{"formula": "Sr2CrVO6", "sg": "Fm-3m, no. 225", "xc": "r2SCAN", "maximum spin magnetic moment on a single atom [Bohr magnetons]": 2.640}
{"formula": "Li3SbNi2O6", "sg": "C2/m, no. 12", "case": "C2/m site ordering, fraction of unlike pairs = 56%", "experiment": "Li3SbNi2O6 (C2/m): ordered moment = 1.62 μB (for Ni, low-temperature neutron powder diffraction)", "xc": "PBEsol", "maximum spin magnetic moment on a single atom [Bohr magnetons]": 1.553}
{"formula": "CsRb2Cr2F9", "sg": "P6_3/mmc, no. 194", "xc": "PBE+U", "maximum spin magnetic moment on a single atom [Bohr magnetons]": 2.900}
{"formula": "WCrO4", "sg": "Cmmm", "xc": "RPBE", "maximum spin magnetic moment on a single atom [Bohr magnetons]": 2.633}
{"formula": "Mn2Sn2O7", "sg": "Fd-3m", "xc": "r2SCAN", "maximum spin magnetic moment on a single atom [Bohr magnetons]": 4.220}
{"formula": "TiTaO4", "sg": "I-4m2, no. 119", "xc": "HSE06", "maximum spin magnetic moment on a single atom [Bohr magnetons]": 0.642}
{"formula": "Mn2In3Pb2", "sg": "Pnma, no. 62", "xc": "PBE", "maximum spin magnetic moment on a single atom [Bohr magnetons]": 3.570}
{"formula": "CsMnF3", "sg": "Pm-3m, no. 221", "case": "in the unit cell of CsTiF3", "experiment": "unstrained CsMnF3 (Pm-3m): ordered moment = 4.77 μB (for Mn, 10 K, neutron powder diffraction)", "xc": "PBE", "maximum spin magnetic moment on a single atom [Bohr magnetons]": 4.949}